Calculated properties

We ran HSE on a neutral Ga vacancy (site 2 of 4) in Ga4Al2PAs5 in Pm (24-atom cell) (remark: doubtful: the moment doesn't fit the electron count, so bands are partly filled on this k-mesh) and found that its calculated widest gap in the density of states around EF is 0.936 eV, its calculated HOMO-LUMO energy gap ΔEHL is 0.000 eV, its net μ_spin per cell is 0.750 Bohr magnetons and its maximum local spin moment is 0.111 Bohr magnetons. When beta-MoMgO4 is calculated with LDA, the calculated widest gap in the density of states around EF is 3.588 eV and the calculated HOMO-LUMO energy gap ΔEHL is 3.588 eV. Measurements on MoMgO4 (C2/m) find a band gap of 4.97 eV (single crystal, optical absorption edge). When a neutral missing In atom (site 4 of 6) in rhombohedral AlIn6P6As in No. 160 (42-atom supercell) is calculated with HSE, the calculated widest gap in the density of states around EF is 0.423 eV, the calculated HOMO-LUMO energy gap ΔEHL is 0.000 eV, the net μ_spin per cell is 1 Bohr magnetons and the maximum local spin moment is 0.347 Bohr magnetons. We ran HSE on a 2D form of InBi3Sb2Te9 and found that its calculated widest gap in the density of states around EF is 1.007 eV and its calculated HOMO-LUMO energy gap ΔEHL is 1.007 eV. When a substitutional H impurity at the O site (site 7 of 9) in δ-SrSiO3 (1-in-18 replacement) is calculated with GGA-PBEsol, the calculated widest gap in the density of states around EF is 4.527 eV and the calculated HOMO-LUMO energy gap ΔEHL is 0.000 eV. When a substitutional Pb impurity at the vanadium site (site 1 of 2) in rhombohedral GaCrV2O6 in No. 146 (1-in-8 replacement) is calculated with r²SCAN (remark: doubtful), the calculated widest gap in the density of states around EF is 0.462 eV. When a neutral As-on-Mg antisite (site 1 of 3) in CsMg3CdAs3 in Pmm2 (32-atom cell) is calculated with GW (G0W0@r²SCAN) (remark: doubtful), the calculated widest gap in the density of states around EF is 0.408 eV. When As substituting for Ge in Ga2GeS in I-42d (1 in 8) is calculated with HSE, the calculated widest gap in the density of states around EF is 1.366 eV and the calculated HOMO-LUMO energy gap ΔEHL is 0.000 eV. When delafossite YCuO2 in R-3m is calculated with LDA+U, the calculated widest gap in the density of states around EF is 2.967 eV and the calculated HOMO-LUMO energy gap ΔEHL is 2.967 eV. As measured, YCuO2 (phase not stated) has an optical gap of 3.5 eV. When a substitutional Br impurity at the Se site in monoclinic ordered GeSe0.25Te0.75 in No. 6 (1-in-4 replacement) is calculated with LDA, the calculated widest gap in the density of states around EF is 0.364 eV and the calculated HOMO-LUMO energy gap ΔEHL is 0.000 eV. We ran HSE on a 2D form of ordered In0.5Ga0.5S0.5Te0.5 and found that its calculated widest gap in the density of states around EF is 2.320 eV and its calculated HOMO-LUMO energy gap ΔEHL is 2.320 eV. When a substitutional Cd impurity at the In site (site 1 of 2) in orthorhombic ordered In0.5Al0.5N in No. 25 (1-in-12 replacement) is calculated with HLE16, the calculated widest gap in the density of states around EF is 1.096 eV and the calculated HOMO-LUMO energy gap ΔEHL is 0.024 eV. In the lab, In0.5Al0.5N (alloy, wurtzite, P63mc) shows an optical gap of 2.56 eV (film, sputtered on sapphire, degenerate n-type 10^20-10^21 cm-3, Burstein-Moss shifted). We ran HSE on a neutral missing Zn atom (site 3 of 4) in monoclinic Zn4Hg2SeTe5 in No. 8 (36-atom supercell) and found that its calculated widest gap in the density of states around EF is 1.167 eV and its calculated HOMO-LUMO energy gap ΔEHL is 0.000 eV. We ran r²SCANh on a neutral O interstitial in BaTl2Cr2O8 in R-3m (26-atom cell) (remark: doubtful) and found that its calculated widest gap in the density of states around EF is 1.909 eV. We ran DD-r²SCANH on a substitutional Pt impurity at the Ge site in double perovskite La2MgGeO6 (1-in-4 replacement) and found that its calculated widest gap in the density of states around EF is 5.892 eV and its calculated HOMO-LUMO energy gap ΔEHL is 5.892 eV. We ran HSE on a substitutional Ni impurity at the In site in cubic InN in No. 216 (12.5% Ni substitution) and found that its calculated widest gap in the density of states around EF is 0.839 eV, its calculated HOMO-LUMO energy gap ΔEHL is 0.839 eV, its net μ_spin per cell is 3 Bohr magnetons and its maximum local spin moment is 1.939 Bohr magnetons. As measured, undoped InN (zincblende, F-43m) has a band gap of 0.61 eV (direct). When the neutral O interstitial in orthorhombic Tl3RbI4 in No. 65 (32-atom supercell) is calculated with HSE, the calculated widest gap in the density of states around EF is 2.812 eV and the calculated HOMO-LUMO energy gap ΔEHL is 2.812 eV. When a substitutional Co impurity at the Zn site (site 2 of 3) in Zn2SiO4-V (1-in-8 replacement) is calculated with GGA-PBEsol (remark: doubtful), the calculated widest gap in the density of states around EF is 0.602 eV. As measured, undoped Zn2SiO4 (willemite, R-3) has a band gap of 5.4 eV. When a substitutional Te impurity at the Cl site (site 1 of 4) in beta-AlCuCl4 (1-in-16 replacement) is calculated with r²SCANh, the calculated widest gap in the density of states around EF is 2.564 eV, the calculated HOMO-LUMO energy gap ΔEHL is 1.345 eV, the net μ_spin per cell is 1 Bohr magnetons and the maximum local spin moment is 0.522 Bohr magnetons. As measured, undoped AlCuCl4 (P-42c) has an optical gap of 4.39 eV (powder, diffuse reflectance). When W substituting for Cu in CuBC4N4 in P-43m (1 in 4) is calculated with HSE (remark: doubtful), the calculated widest gap in the density of states around EF is 1.265 eV. When a neutral missing As atom in tetragonal Sc2K2As2O in No. 139 (35-atom supercell) is calculated with HSE, the calculated widest gap in the density of states around EF is 0.833 eV and the calculated HOMO-LUMO energy gap ΔEHL is 0.000 eV. When a substitutional Cd impurity at the Al site in orthorhombic AlCuSTe in No. 24 (1-in-8 replacement) is calculated with r²SCAN+D3(BJ), the calculated widest gap in the density of states around EF is 1.083 eV and the calculated HOMO-LUMO energy gap ΔEHL is 0.000 eV. When a neutral As-on-Ga antisite (next to 4 Sb) in Ga2Al5As2Sb5 in R3m (42-atom cell) is calculated with HSE, the calculated widest gap in the density of states around EF is 0.326 eV, the calculated HOMO-LUMO energy gap ΔEHL is 0.326 eV, the net μ_spin per cell is 0.000 Bohr magnetons and the maximum local spin moment is 0.000 Bohr magnetons. We ran HSE06+D3(BJ) on neutral antisite Se on the S sublattice (site 3 of 6) in trigonal ordered PtS1.5Se0.5 in No. 156 (36-atom supercell) and found that its calculated widest gap in the density of states around EF is 0.750 eV and its calculated HOMO-LUMO energy gap ΔEHL is 0.750 eV. When Co substituting for Ag (next to 7 Ag and 3 Te) in RbAg3Te2 in P-1 (1 in 18) is calculated with HISS, the calculated widest gap in the density of states around EF is 1.365 eV, the calculated HOMO-LUMO energy gap ΔEHL is 1.365 eV, the net μ_spin per cell is 2 Bohr magnetons and the maximum local spin moment is 1.934 Bohr magnetons. When a substitutional Ag impurity at the Hf site in cubic Hf3N4 (1-in-24 replacement) is calculated with SOGGA11, the calculated widest gap in the density of states around EF is 1.236 eV and the calculated HOMO-LUMO energy gap ΔEHL is 0.000 eV. Measurements on undoped Hf3N4 (I-43d) find a band gap of 1.8 eV (at an unstated temperature, by x-ray absorption and emission). When cubic ordered LiCl0.75Br0.25 in No. 221 is calculated with RS-DDH, the calculated widest gap in the density of states around EF is 8.639 eV and the calculated HOMO-LUMO energy gap ΔEHL is 8.639 eV. We ran HSE on a substitutional Y impurity at the Ti site in baddeleyite-type TiO2 (1-in-8 replacement) (remark: doubtful: this method may have relaxed the cell to another structure than the given one) and found that its calculated widest gap in the density of states around EF is 3.870 eV. Experimentally, undoped TiO2 (phase not stated) has a band gap of 3.0 eV (bulk). When tetragonal SiS2 in I-42d is calculated with HSE, the calculated widest gap in the density of states around EF is 4.202 eV and the calculated HOMO-LUMO energy gap ΔEHL is 4.202 eV. We ran HSE on In substituting for Ti in Rb2Cu2TiS4 in P42/mcm (1 in 4) (remark: doubtful) and found that its calculated widest gap in the density of states around EF is 2.607 eV and its net μ_spin per cell is 1 Bohr magnetons. When undoped Rb2Cu2TiS4 (P42/mcm) is measured, the band gap is 2.19 eV (optical absorption). We ran HSE on a substitutional C impurity at the Si site in zircon-type ZrSiO4 (12.5% C substitution) and found that its calculated widest gap in the density of states around EF is 6.195 eV and its calculated HOMO-LUMO energy gap ΔEHL is 6.195 eV. Measurements on undoped ZrSiO4 (body-centred tetragonal, I41/amd) find a band gap of 6.5 eV (approximate). We ran HISS on neutral antisite Sn on the Pb sublattice (next to 6 S) in monoclinic SnPb4S4Se in No. 12 (30-atom supercell) (remark: doubtful: the cells may differ in a second way, such as a distortion that only some of them made, so their differences needn't come from the stated change) and found that its calculated widest gap in the density of states around EF is 0.781 eV and its calculated HOMO-LUMO energy gap ΔEHL is 0.781 eV.